DFT results

PBE predicts that alpha-quartz SiO<sub>2</sub> has a lattice parameter a of 5.029 Å, a lattice constant c of 5.518 Å, a ρ of 2.477 g/cm3, a mean nearest-neighbour (NN) spacing of 1.625 Å, a shortest Si–neighbor distance in the first coordination shell of 1.625 Å and a distance from Si to its farthest first-shell neighbor of 1.628 Å. In experiments on it, a = 4.9, c = 5.39 Å (quartz) and the density is 2.65 g/cm³ (β-quartz (low-temperature form, trigonal), 293 K).
MACE-MPA-0 (machine-learned potential) gives TaK<sub>2</sub>SbO<sub>6</sub> (P4/mmm) (remark: without LO-TO splitting) a highest optical phonon frequency at Γ of 771 cm^-1.
PBEsol gives CdZnSnO4 (Pmma) (-1.5% uniaxial strain along [001]) a CBM effective mass of 0.16 m₀.
PBE+D3(BJ) gives 2H-WSSe (+2% biaxial strain in the (0001) plane) a lattice parameter a of 3.279 Å, a lattice constant c of 12.35 Å, a ρ of 8.512 g/cm3, a mean nearest-neighbour (NN) spacing of 2.465 Å, a shortest S–neighbor distance in the first coordination shell of 2.426 Å and a distance from S to its farthest first-shell neighbor of 2.426 Å.
r2SCAN gives HfNi2Si2 (I4/mmm) (+1% biaxial strain in the (001) plane) an electronic DOS in a window of about ±0.2 eV centered on the Fermi energy of 0.469 states/eV per atom, a strain energy per atom of 1.804 meV per atom and a mean in-plane stress σ<sub>∥</sub> (positive = tensile) of 2.193 GPa.
LAK gives GdRhIn5 (P4/mmm) an electronic DOS in a window of about ±0.2 eV centered on the Fermi energy of 0.268 states/eV per atom, a spin polarization ratio near the Fermi energy of -3.46 % and a largest local magnetic moment (spin contribution) of 6.788 μ_B.
LDA gives WMoO6 (P21/m) a volume of 13.6 Å³ per atom.
rigid-ion Morse (force field) predicts that AlScO<sub>3</sub> (R3) (R3 order with 50% unlike pairs) has a volume of 10.1 Å³ per atom. When AlScO3 (Pnma) is measured, the volume is 9.30 Å³/atom (293 K, diffraction).
PBE gives Tl<sub>2</sub>V<sub>3</sub>La<sub>3</sub>C<sub>2</sub> (P-4m2) (on the lattice of Sc3V3Tl2C2) (remark: doubtful) a mean nearest-neighbour (NN) spacing of 2.253 Å and a ⟨d<sub>NN</sub>⟩ (La site, 2-fold coordination) of 2.297 Å.
PBEsol gives TaBiSr<sub>2</sub>O<sub>6</sub> (Amm2) (+4.5% shear strain between [001] and [100]) a strain energy per atom of 0.772 meV per atom and a shear stress of 0.342 GPa.
PBEsol gives Pb<sub>3</sub>P<sub>2</sub>O<sub>8</sub> (C2) a volume of 14.0 Å³ per atom. When Pb3P2O8 (C2/c) is measured, the volume is 13.91 Å³/atom (298 K, diffraction).
PBEsol gives Na3AsSe3 (P213) (+2.4% biaxial strain in the (001) plane) (remark: doubtful) a CBM effective mass of 1.69 m₀.
PBE gives Ni<sub>2</sub>CoFe<sub>2</sub> (R-3m) (remark: doubtful: it includes the strain energy of another functional's geometry) a formation enthalpy of 0.03 eV atom⁻¹.
LDA gives NbCr<sub>3</sub>Ta<sub>2</sub>C<sub>6</sub> (Pmmm) an electronic DOS in a window of about ±0.4 eV centered on the Fermi energy of 0.692 states/eV per atom, a spin polarization ratio near the Fermi energy of 35.86 % and a largest local magnetic moment (spin contribution) of 1.613 μ_B.
PBEsol predicts that Ni has an electronic DOS in a window of about ±0.2 eV centered on the Fermi energy of 1.644 states/eV per atom, a Fermi velocity averaged over the Fermi surface of 2.882 10⁵ m/s, a spin polarization ratio near the Fermi energy of -79.76 %, an isotropic shear modulus μ (Hill approximation) of 107.2 GPa, a Young's modulus E in the Hill approximation of 277.8 GPa and a C<sub>11</sub> of 314.4 GPa. In experiments on it, the shear modulus is 80 GPa, the Young's modulus is 210 GPa (298 K) and the C11 is 250 GPa (single crystal, 298 K, demagnetised).
PBE gives CrNbO4 (Cmmm) (+2.25% uniaxial strain along [010]) a volume of 11.2 Å³ per atom.
PET-OMat-S (machine-learned potential) gives cubic BiLi<sub>3</sub> (-2.25% uniaxial strain along [111]) a minimum optical phonon frequency ω<sub>min</sub> at the Γ point (imaginary modes negative) of 151.1 cm^-1.
PBE predicts that Cr<sub>4</sub>YSi<sub>2</sub> (P4<sub>2</sub>/mnm) has a formation enthalpy of -0.21 eV atom⁻¹.
PBE gives ZrSiSe (P4/nmm) a C<sub>44</sub> of 75.07 GPa, a Poisson's ratio ν<sub>H</sub> in the Hill approximation of 0.207, a v<sub>L</sub> (polycrystal) of 5.130 km s⁻¹, a transverse acoustic velocity v<sub>T</sub> in polycrystalline form of 3.117 km s⁻¹ and a Debye characteristic temperature from elastic data of 385.4 K.
PET-MAD-S 1.6+D3(BJ) (machine-learned potential) gives Al<sub>2</sub>YN<sub>3</sub> (P-3m1) a minimum optical phonon frequency ω<sub>min</sub> at the Γ point (imaginary modes negative) of 163.7 cm^-1.
PBEsol predicts that Li<sub>6</sub>NBr<sub>3</sub> (Fm-3m) (at 16 GPa) has a minimum optical phonon frequency ω<sub>min</sub> at the Γ point (imaginary modes negative) of -244.2 cm^-1.
PBEsol gives MgCdHF3 (Cmcm) a CBM effective mass of 1.03 m₀.
PBE gives AlCl3 (Cmcm) a formation enthalpy of -1.38 eV atom⁻¹. When AlCl3 (C2/m) is measured, the formation enthalpy is -704.3 kJ/mol, or -1.825 eV/atom (298.15 K, evaluated thermochemical table).
PBE predicts that Ti<sub>6</sub>SeS<sub>5</sub> (P-6m2) (remark: doubtful: it includes the strain energy of another functional's geometry) has a formation enthalpy of -1.36 eV atom⁻¹.
PBEsol predicts that Nb<sub>3</sub>CN<sub>2</sub> (P-3m1) (+2.4% biaxial strain in the (0001) plane) has a lattice strain perpendicular to the (0001) planes of -2.491 %.
EAM (force field) predicts that Al<sub>2</sub>CuAg (R3m) (+2% biaxial strain in the (11-20) plane) has a strain energy per atom of 5.853 meV per atom and a mean in-plane stress σ<sub>∥</sub> (positive = tensile) of 2.847 GPa.
AM05 gives rock-salt CrN (Fm-3m) (remark: not the ground state) a net magnetic moment μ of 0.70 μ_B/atom.
PBE predicts that Fe3Co2 (I4/mmm) (+0.75% biaxial strain in the (001) plane) has a computed bandgap energy of 0.00 eV.
PBEsol gives RuZrN<sub>2</sub> (P4/mmm) a bulk elastic modulus of 290 GPa.
WC predicts that Al<sub>10</sub>RhTi<sub>5</sub> (P4mm) has an electronic DOS in a window of about ±0.4 eV centered on the Fermi energy of 0.523 states/eV per atom.
LDA predicts that Hg<sub>2</sub>GeSe<sub>4</sub> (Ama2) has a ΔE relative to the I-4 configuration of 93.70 meV per atom.
GW (G0W0@PBE) gives Cu<sub>2</sub>SrS<sub>2</sub> (I4/mmm) a computed bandgap energy of 1.60 eV.